First-principles data

## CuGeO2 (P4/nmm)
DFT (LDA) results
lowest optical-branch frequency at the BZ center (negative for an imaginary mode): -106.0 cm-1

## NbCo6Ge3Si3 (P6mm), +4.5% shear strain between [0001] and [1-100]
DFT-PBE results
density of states N(E) averaged over approximately EF ± 0.4 eV: 0.658 states/eV per atom

## NiAs (nickel arsenide) (#36)
DFT (r2SCAN) results
density of states N(E) averaged over approximately EF ± 0.4 eV: 0.488 states/eV per atom

## Hf2TiVN4 (#65), +2% equibiaxial strain in (001)
DFT-PBEsol results
unit cell dimension a: 6.275 Å
lattice constant b: 8.869 Å
unit-cell edge length c: 3.046 Å
density ρ: 10.03 g cm⁻³
mean nearest-neighbour (NN) spacing: 2.186 Å
min. Hf–1NN distance: 2.187 Å

## η2-AlCu, initial structure: C2/m
DFT-PBEsol results
density of states N(E) averaged over approximately EF ± 0.2 eV: 0.208 states/eV per atom
ΔE relative to P-1: 1.06 meV atom⁻¹

## YScIn2N4 (#166), -4.5% strain applied along the [11-20] axis
DFT-PBEsol results
strain energy: 25.53 meV atom⁻¹
uniaxial tensile stress (negative in compression): -14.92 GPa

## hexagonal zinc selenide
LDA (VWN) results
computed minimum direct band gap: 0.920 eV
expt.: band gap = 2.83 eV (wurtzite)

## SeS2 (selenium disulfide) (#5)
PBE+D3(BJ) results
remark: without LO-TO splitting
highest-frequency Γ mode without LO–TO splitting: 435 cm-1

## ZrNb2MoN4 (#8)
DFT (r2SCAN) results
density of states N(E) averaged over approximately EF ± 0.2 eV: 0.262 states/eV per atom

## Mg4TeSe3 (#160), (0001) biaxial strain, ε∥ = -3%, ε⊥ = 0
DFT (r2SCAN) results
harmonic mean of the directional hole effective masses: 0.499 m_0

## Cs2AuInBr6 (Fm-3m), at 1.5 GPa
DFT-PBEsol results
unit cell dimension a: 10.78 Å
density ρ: 5.607 g cm⁻³
mean nearest-neighbour (NN) spacing: 2.913 Å
average distance from the Au site to its 6 nearest neighbors: 2.703 Å

## Ti3N2O3 (#8), +1% equibiaxial strain in (010)
PET-OMAD-S (machine-learned potential) results
mean atomic volume: 11.4 Å³/atom

## VO2 (vanadium dioxide) (#141)
DFT-PBEsol results
density of states N(E) averaged over approximately EF ± 0.4 eV: 0.637 states/eV per atom
spin polarisation of the electronic states near the Fermi level: 93.92 %
highest spin magnetic moment among all atomic sites: 1.064 Bohr magnetons

## rhombohedral potassium niobate (#160)
PET-OMAD-S (machine-learned potential) results
c44: 33.06 GPa
Poisson's ratio from the Hill-averaged bulk and shear moduli: 0.344
longitudinal sound velocity vl (polycrystalline): 6.233 km s⁻¹
polycrystalline transverse sound velocity: 3.042 km s⁻¹
Debye temperature from elastic constants: 434.2 K

## Sc4InN5 (#166), under uniaxial strain of +1.5% in the [11-20] direction, other dimensions fixed
DFT-PBEsol results
computed minimum direct band gap: 1.338 eV

## CsAg4Se3 (#123)
DFT (r2SCAN) results
remark: doubtful: it includes the strain energy of another functional's geometry
formation energy per atom: -0.38 eV/atom

## HfSnSeS3, freestanding sheet, uniaxially strained in-plane by +1.6%, normal to a shortest lattice vector
DFT-PBE results
remark: doubtful: the gap is so narrow that the bands may be inverted
harmonic mean of the directional hole effective masses: 0.326 m_0

## SiC (silicon carbide) (#194)
DFT-PBEsol results
remark: doubtful: it includes the strain energy of another functional's geometry
ΔE relative to P3m1: 300.9 meV atom⁻¹

## Zn5Se4Te (#119), [110]–[001] shear strain: +3%
AM05 results
electron band mass: 0.09 m_0

## BiAlPAs (Cc)
DFT-PBEsol results
remark: doubtful: the gap is so narrow that the bands may be crossed or inverted
computed energy gap: 0.06 eV

## cubic perovskite barium titanate
hybrid DFT (HSE06) results
computed energy gap: 3.00 eV
expt.: band gap = 3.41 eV (thermal gap from high-temperature equilibrium conductivity (above 600 C), conductivity minimum vs PO2)

## RbKO (#129)
SevenNet-l3i5+D3(BJ) (machine-learned potential) results
mean atomic volume: 24.3 Å³/atom

## MgCdZn2O4 (#38), -1.6% strain applied along the [010] axis
DFT (r2SCAN) results
electron band mass: 0.23 m_0

## Ta2O5 (Cmmm), +2.25% biaxial strain in the (001) plane, other dimensions held
DFT (r2SCAN) results
strain energy: 24.85 meV atom⁻¹
direction-averaged in-plane stress σip (positive for tension): 12.09 GPa

## MgCdSn2O6 (R3), at 16 GPa
HSEsol results
computed energy gap: 3.56 eV

## AgCrHfS4 (#10), under uniaxial strain of +1.6% in the [100] direction, other dimensions fixed
DFT-PBE results
highest spin magnetic moment among all atomic sites: 3.181 Bohr magnetons

## GdFeO3-type SRO, -2.4% equibiaxial strain in (100)
PET-OMat-S (machine-learned potential) results
mean atomic volume: 12.2 Å³/atom
expt.: unstrained SrRuO3 (Pnma): volume = 12.08 Å³/atom (diffraction)

## CdI2 (cadmium iodide), freestanding sheet
SCAN results
computed energy gap: 2.85 eV

## SrPbTi2O6 (P4/mmm), -1.2% biaxial strain in the (001) plane
RPBE results
computed energy gap: 1.88 eV
expt.: Pb0.5Sr0.5TiO3 (alloy): optical gap = 3.55 eV (film)

## TaWMoP3 (#146)
DFT-PBEsol results
formation energy per atom: -0.74 eV/atom

## FeOF (iron oxyfluoride) (#31), (001) biaxial strain, ε∥ = -3.6%, ε⊥ = 0
DFT (LDA) results
highest spin magnetic moment among all atomic sites: 3.676 Bohr magnetons
expt.: unstrained FeOF (P42/mnm): ordered moment = 4.8 μB (for Fe, 4.2 K)

## Al4P3N (#215)
GFN1-xTB (tight binding) results
bulk modulus: 74 GPa